Simulation summary

ordered PbS0.5Se0.5, freestanding sheet | rSCAN (remark: doubtful) | E_vac − E_VBM: 4.53 eV
VNbO4 (space group P-421m), spins ferromagnetic | GGA-PBEsol | heat of formation: -2.62 eV per atom
scandium orthoaluminate (space group R32, no. 155) | r²SCAN | atomic volume: 10.1 Å3/atom [observed: ScAlO3 (Pnma): volume 9.30 Å³/atom (293 K, diffraction)]
MoSi4Ti (space group F222, no. 22) | GGA-PBEsol | electronic density of states near the Fermi level (within about 0.2 eV): 0.361 states/eV per atom
cubic perovskite rubidium trifluorozincate | PET-OMAD-S (machine-learned potential) | atomic volume: 13.9 Å3/atom [observed: RbZnF3 (P63/mmc): volume 14.50 Å³/atom (diffraction)]
ScZnAlO4 (space group R3m), +2% biaxial strain in the (0001) plane | MACE-MPA-0 (machine-learned potential) | E(ε) − E(0): 7.593 meV/atom | mean in-plane stress σ∥ (positive = tensile): 5.232 GPa
Ge2HfO8Sn (space group P2/m, no. 10) | revTPSS (remark: doubtful: it includes the strain energy of another functional's geometry) | heat of formation: -2.12 eV per atom
IrO4W (space group Cmmm, no. 65) | revTPSS | electronic density of states near the Fermi level (within about 0.2 eV): 0.258 states/eV per atom
SnGeSi2O8 (space group Imm2) | GGA-PBE | computed Eg^dir: 2.592 eV
Co3Mn2Ni3 (space group P-4m2, no. 115) | MACE-MPA-0 (machine-learned potential) | VRH shear modulus G: 99.62 GPa | isotropic Young's modulus in the Voigt–Reuss–Hill (VRH) scheme: 251.8 GPa | elastic constant C11: 258.4 GPa | elastic constant C12: 129.9 GPa | elastic constant C13: 138.0 GPa | elastic constant C33: 271.3 GPa
tin(IV) oxide (space group P42/nmc, no. 137) | rigid-ion Morse (force field) | atomic volume: 11.8 Å3/atom [observed: SnO2 (P42/mnm): volume 11.97 Å³/atom (diffraction)]
Hf2O8TiV (space group Cm, no. 8), under uniaxial strain of -2.25% in the [001] direction, other dimensions fixed | r²SCAN | computed band gap Eg: 1.05 eV
ordered Sc0.5Al0.5N (space group R-3m, no. 166), biaxial ε∥ = +3.6%, (10-10) plane | LDA (remark: doubtful) | conduction-band effective mass: 0.39 mₑ
Hf2O6PbSr (space group Amm2, no. 38), uniaxial [010] strain of -2.4% | GGA-PBEsol | a: 4.159 Å | lattice parameter b: 7.977 Å | c: 8.191 Å | ρ: 9.139 g cm⁻³ | mean nearest-neighbor separation: 2.139 Å | d_min(O–first shell): 2.015 Å
B5GaN6 (space group P-62m, no. 189), biaxial ε∥ = -2.4%, (11-20) plane | rev-vdW-DF2 | computed Eg^dir: 3.847 eV
ordered In0.5Ga0.5P (space group P3m1, no. 156) | HSE06@PBE | computed Eg^dir: 1.353 eV [observed: In0.5Ga0.5P (alloy, F-43m): band gap 1.9 eV (295 K)]
ScRh6C2Se2 (space group Pm), +1% biaxial strain in the (010) plane | GGA-PBEsol | d_max from Sc to its first coordination shell: 2.534 Å | relative change in the (010) interplanar spacing: -1.335 %
tantalum monophosphide (space group I41md, no. 109), uniaxial [100] strain of -4.5% | PET-OMAD-S (machine-learned potential) | atomic volume: 15.2 Å3/atom
ordered Hf0.5Ti0.5S2 (space group Pc, no. 7) | LDA | heat of formation: -1.55 eV per atom
Ta2Zr (space group I4/mmm, no. 139), uniaxial [001] strain of -3% | EAM (force field) | atomic volume: 19.2 Å3/atom
high quartz (silicon(IV) oxide) | PBE0 | computed band gap Eg: 8.02 eV [observed: SiO2 (phase not stated): band gap 9.0 eV (indirect)]
AuAgI2 (space group R3m) | GGA-PBEsol | a: 4.542 Å | c: 22.09 Å | ρ: 7.050 g cm⁻³ | mean nearest-neighbor separation: 2.769 Å
Cu2F3 (space group R-3c, no. 167) | SevenNet-l3i5 (machine-learned potential) | atomic volume: 11.9 Å3/atom
B6N5P (space group P-62m, no. 189) | PET-OMAD-S (machine-learned potential) (remark: doubtful: it includes the strain energy of another functional's geometry) | heat of formation: -0.87 eV per atom